1T-SnS2 (under biaxial strain of -1% in the (0001) plane) was studied in PBEsol on HSE06 bands + SOC, where its mean mobility of electrons over crystal directions at 300 K equals 73.87 cm² V⁻¹ s⁻¹, its electron mobility at 300 K averaged over directions in the strained plane equals 80.34 cm² V⁻¹ s⁻¹, its out-of-plane electron mobility at 300 K under in-plane strain equals 60.92 cm² V⁻¹ s⁻¹, its direction-averaged hole drift mobility at 300 K equals 12.22 cm² V⁻¹ s⁻¹, its average hole mobility in the strained plane at 300 K equals 6.923 cm² V⁻¹ s⁻¹ and its component of the hole mobility tensor normal to the strained plane at 300 K equals 22.82 cm² V⁻¹ s⁻¹. When SnS2 (P-3m1) is measured, the electron mobility is 46 cm²/(V s) (single crystal, 298 K, n-type, vapor transport, annealed 500 C in <1 atm sulfur).
Within DFT (PBEsol), rock-salt PbTe in Fm-3m (at 1 GPa) is found to have a bulk elastic modulus of 50 GPa. Experimentally, PbTe (NaCl type, Fm-3m) at ambient pressure has a bulk modulus of 41.1 GPa (single crystal, 298 K, ultrasonic).
Within rSCAN, BaHg in Pm-3m is found to have a theoretical electronic band gap of 0.00 eV. Experiment gives it a band gap of 0 eV (CsCl type, a metal, no gap).
zinc-blende GaAs in F-43m (+1.5% shear strain between [110] and [001]) was studied in PET-MAD-S 1.6 (machine-learned potential), where its strain energy equals 0.793 meV per atom and its shear component of the stress tensor equals 0.758 GPa.
Ni3Si in Pm-3m (uniaxial strain ε = +1.6% along [111]) was studied in DFT (PBEsol) (remark: doubtful), where its density of states N(E) averaged over approximately EF ± 0.2 eV equals 0.462 states/eV per atom.
ZnAl2Se4 in I-4 was studied in DFT (PBEsol), where its average volume per atom equals 23.6 Å3/atom. Experimentally, it has a volume of 23.58 Å³/atom (diffraction).
Within DFT (PBE), fcc Al is found to have a C44 of 36.47 GPa and a maximum zone-centre phonon frequency ω_max of the modelled cell of 315.1 cm⁻¹. Experimentally, it has a C44 of 28.5 GPa (single crystal, 293 K, ultrasonic).
Within HSE06@PBE, Rb2PtSe2 in Immm (same cell size and shape as Rb2PtS2) is found to have a theoretical smallest valence-to-conduction band gap at the same k-point of 2.776 eV.
Within DFT (PBEsol), Y4P3S in Pm-3m is found to have a density of states N(E) averaged over approximately EF ± 0.4 eV of 0.202 states/eV per atom, a shear modulus (VRH average) of 64.86 GPa, an isotropic Young's modulus in the Voigt–Reuss–Hill (VRH) scheme of 158.8 GPa, a maximum zone-centre phonon frequency ω_max of the modelled cell of 298.2 cm⁻¹, an enthalpy of mixing ΔH_mix from the Fm-3m end members YS and YP of -59.43 meV per atom and a Poisson's ratio (Voigt–Reuss–Hill average) of 0.224.
Within rev-vdW-DF2, B2AsSb in P-4m2 (under biaxial strain of +2% in the (100) plane) is found to have an average volume per atom of 16.6 Å3/atom.
Within PET-OMat-S (machine-learned potential), CrB-type NiB (at p = 9 GPa) is found to have an average volume per atom of 7.8 Å3/atom. When NiB (Cmcm) at ambient pressure is measured, the volume is 8.02 Å³/atom (diffraction).
Ga3Pt in Pm-3n was studied in DFT (PBEsol), where its D_calc equals 10.82 g/cm3, its mean distance to the closest neighbouring atom equals 2.568 Å, its a-axis length equals 4.988 Å and its average of the 14 shortest interatomic distances from the Ga site equals 2.898 Å.
α-Li2O (at p = 9 GPa) was studied in HSE06@PBE, where its theoretical electronic band gap equals 6.87 eV. In the lab, Li2O (Fm-3m) at ambient pressure shows a band gap of 8.0 eV.
vacancy-ordered double perovskite Rb2SnCl6 was studied in DFT (PBEsol), where its average volume per atom equals 28.5 Å3/atom. In experiments on it, the volume is 28.94 Å³/atom (diffraction).
NiRhAl2 in P4/mmm was studied in PET-OMAD-S (machine-learned potential), where its bulk elastic modulus equals 173 GPa.
Within PET-MAD-S 1.6+D3(BJ) (machine-learned potential), wurtzite CdSe in P63mc (at p = 1.5 GPa) is found to have a direction-averaged lattice contribution to the thermal conductivity at 300 K of 5.054 W m-1 K-1, a κ_lat ⊥ c at 300 K of 4.827 W m-1 K-1, a lattice thermal conductivity in the c direction at 300 K of 5.508 W m-1 K-1 and a mean phonon thermal conductivity κph at 300 K, excluding phonon-isotope scattering of 5.178 W m-1 K-1. As measured, CdSe (hexagonal, point group 6mm, P63mc) at ambient pressure has a thermal conductivity of 6.2 W/(m K) (single crystal, in the basal plane, 293 K) and a thermal conductivity of 6.9 W/(m K) (single crystal, along c, 293 K). As measured, CdSe (wurtzite, P63mc) at ambient pressure has a thermal conductivity of 6.2 W/(m K) (single crystal).
KCdSb in P4/nmm was studied in PET-OMAD-S (machine-learned potential), where its C44 equals 10.28 GPa, its Poisson's ratio (Voigt–Reuss–Hill average) equals 0.264, its isotropic aggregate VP equals 2.858 km/s, its S-wave velocity of the polycrystalline material equals 1.619 km/s and its θD from the mean sound velocity equals 170.7 K. In the lab, KCdSb (P4/nmm) shows a longitudinal speed of sound of 2.688 km/s (tetragonal, ceramic, 300 K, ultrasonic echometer) and a transverse speed of sound of 1.565 km/s (tetragonal, ceramic, 300 K, ultrasonic echometer).
Within DFT-LDA, SrCaPd4P4 in Cmmm is found to have a density of states N(E) averaged over approximately EF ± 0.4 eV of 0.372 states/eV per atom and an enthalpy of mixing ΔH_mix from the I4/mmm end members SrPd2P2 and CaPd2P2 of 3.360 meV per atom.
HfTaVC2 in R3m was studied in DFT (PBE) (remark: doubtful: it includes the strain energy of another functional's geometry), where its ΔHf equals -0.57 eV atom⁻¹.
L11 NiCu in R-3m was studied in DFT-LDA, where its bulk resistivity × MFP, basal plane equals 5.890 10⁻¹⁶ Ω m² and its out-of-plane (c-axis) ρλ product equals 10.84 10⁻¹⁶ Ω m².
Ag2BC2 in I4/mmm was studied in MACE-MPA-0 (machine-learned potential) (remark: doubtful: it relaxed to a cell whose proportions differ from the given one's by over 8%), where its bulk elastic modulus equals 142 GPa.
Within PET-MAD-S 1.6 (machine-learned potential), hcp Re in P63/mmc (under biaxial strain of +3% in the (10-10) plane) is found to have an average volume per atom of 15.3 Å3/atom. Experiment gives unstrained Re (P63/mmc) a volume of 14.71 Å³/atom (diffraction).
Within DFT (PBEsol), alpha-Sn in Fd-3m is found to have a density of states N(E) averaged over approximately EF ± 0.2 eV of 0.068 states/eV per atom, a shear modulus (VRH average) of 21.77 GPa, an isotropic Young's modulus in the Voigt–Reuss–Hill (VRH) scheme of 55.75 GPa, a C11 of 62.79 GPa, a C12 of 32.15 GPa and a C44 of 27.54 GPa. Experiment gives it a C11 of 69 GPa (semiconducting form), a C12 of 29.3 GPa (inelastic neutron scattering) and a C44 of 36.2 GPa (semiconducting form). Experiment gives Sn (I41/amd) a Young's modulus of 44.3 GPa (298 K, commercially pure). Experiment gives Sn (tetragonal, I41/amd) a shear modulus of 20.4 GPa (polycrystal).
MgZnO2 in P4/mmm (+2.4% biaxial strain in the (001) plane) was studied in AM05, where its theoretical electronic band gap equals 1.39 eV. In experiments on MgZnO2 (alloy, P63mc), the band gap is 4.5 eV (film).
Within DFT-LDA, zinc-blende BeS in F-43m (uniaxial strain ε = +2.4% along [111]) is found to have a directional harmonic mean hole mass ⟨1/mh*⟩⁻¹ of 0.454 m_e, a strain energy of 4.815 meV per atom and an axial stress under uniaxial loading (tensile positive) of 4.655 GPa.
TaWSi4 in P4/mmm was studied in DFT (PBEsol), where its phonon-limited basal-plane resistivity at 300 K equals 11.11 μΩ cm, its c-axis electron-phonon resistivity at 300 K equals 39.41 μΩ cm, its electron-phonon coupling strength λ equals 0.181 and its conduction-electron mean free path at 300 K equals 15.87 nm.
Within DFT (PBEsol), InAl2P3 in P3m1 (remark: without LO-TO splitting) is found to have a maximum zone-center phonon frequency (no LO-TO splitting) of 437 cm⁻¹.
Within DFT (PBEsol), rock-salt YS in Fm-3m (under biaxial strain of +0.8% in the (001) plane) is found to have a density of states N(E) averaged over approximately EF ± 0.2 eV of 0.444 states/eV per atom, a mean carrier speed at the Fermi energy of 8.872 10⁵ m/s, an isotropically averaged Drude plasma energy of 6.881 eV, an ab-plane unscreened plasma frequency of 6.846 eV, a free-carrier plasma energy in the c direction of 6.949 eV and a ρ × λ (directional average) of 9.806 10⁻¹⁶ Ω m².
Within DFT (PBE), RuWMo2 in Fm-3m is found to have an average volume per atom of 15.5 Å3/atom.
PdAgSn2 in P-3m1 was studied in DFT (PBEsol), where its resistivity ρ at 300 K equals 11.6 μΩ cm.
Within PET-OMat-S (machine-learned potential), zinc-blende CdTe in F-43m (under biaxial strain of +1% in the (001) plane) is found to have a direction-averaged lattice contribution to the thermal conductivity at 300 K of 5.770 W m-1 K-1, a κ_lat ⊥ c at 300 K of 5.812 W m-1 K-1, a lattice thermal conductivity in the c direction at 300 K of 5.685 W m-1 K-1 and a mean phonon thermal conductivity κph at 300 K, excluding phonon-isotope scattering of 5.868 W m-1 K-1. When unstrained CdTe (F-43m) is measured, the thermal conductivity is 0.06 W/(cm K) (300 K). When unstrained CdTe (cubic, F-43m) is measured, the thermal conductivity is 6.3 W/(m K) (300 K). When unstrained CdTe (zincblende, F-43m) is measured, the thermal conductivity is 0.06 W/(cm K).
L10 PtZn (at p = 7.5 GPa) was studied in DFT (PBEsol), where its average volume per atom equals 13.5 Å3/atom. When PtZn (P4/mmm) at ambient pressure is measured, the volume is 14.40 Å³/atom (diffraction).